DFT results

Formula  Space group  System  Theory  Calculated lowest direct bandgap [eV]  experiment
ScAlN2  R-3m  -  rVV10  2.606  -
TiCl4  P2/c  -2.4% biaxial strain in the (001) plane  DFT-HSE06  3.771  -
rock salt strontium selenide  -  -  GW (G0W0@PBE)  4.194  smallest direct gap = 4.47 eV (NaCl type, single crystal, 2 K, direct gap at X point)
H4NF  P63mc  +1% biaxial strain in the (0001) plane, other dimensions held  HSE06@PBE  8.434  -
tetragonal rutile tin dioxide  -  [001] axis strained uniaxially by -1%  DFT (LDA)  1.154  unstrained SnO2 (P42/mnm): band gap = 3.6 eV (bulk)
perovskite cesium calcium fluoride  -  -  SCAN  8.002  -
trigonal MgHgZnS3  #156  -0.8% (0001) biaxial strain  GW (G0W0@PBE)  1.603  -
ZrSSe  -  sheet  HSEsol  1.928  -
orthorhombic BaPbTi2O6  #25  -  GW (G0W0@PBE)  3.857  -
tetragonal sodium hydrosulfide (NaSH)  #129  -  PBE0@PBE  5.136  -
27R-silicon carbide  -  -  DFT-PBEsol  3.074  SiC (3C, F-43m): smallest direct gap = 6.0 eV (298 K)
cubic double perovskite Sr2ZnMoO6  -  -  LDA (VWN)  2.257  -
orthorhombic InGaAs2  #39  ε = -1.5% along [001], all other strain components zero  DFT-r2SCAN  0.478  Ga0.5In0.5As (alloy, F-43m): band gap = 0.72 eV (polycrystal, 300 K, direct, n = 5e16 to 2.5e18 cm-3, photoconductivity)
YLaSi2O7  C2  -  HSE06@PBE  6.754  -
ScBi2GaO6  R3  -1.5% uniaxial strain along [0001], other dimensions held  revPBE  3.173  -
rhombohedral InGa2Al2N5  #160  ε = +3% along [1-100], all other strain components zero  DFT-PBEsol  0.882  -
Mn2P2S3Se3  Cm  -1.5% biaxial strain in the (001) plane, other dimensions held  DFT (LDA)  0.600  -
monoclinic InGa3Se4  #8  (100)-plane biaxial strain: +1.6%, cell clamped out of plane  HSE06@PBE  1.090  -
tetragonal yttrium tantalate (YTaO4)  #115  external pressure of 2.5 GPa  DFT-PBE  2.726  YTaO4 (C2/c) at ambient pressure: band gap = 5.0 eV (transmittance)
Na3ZnYSe4  P-43m  -  HSE06@PBE  2.512  -
hexagonal LiBaP  #189  -  HSE06@PBE  1.456  -
cubic zirconia  -  -  HSE06@PBE  5.651  ZrO2 (monoclinic, P21/c): smallest direct gap = 5.3 eV (electron energy loss spectroscopy)
wurtzite aluminum nitride  #186  -  r²SCANh  5.528  band gap = 6.23 eV (wurtzite, direct)
trigonal GeSi2  #164  +3.6% (0001) biaxial strain  GW (G0W0@PBE)  0.867  -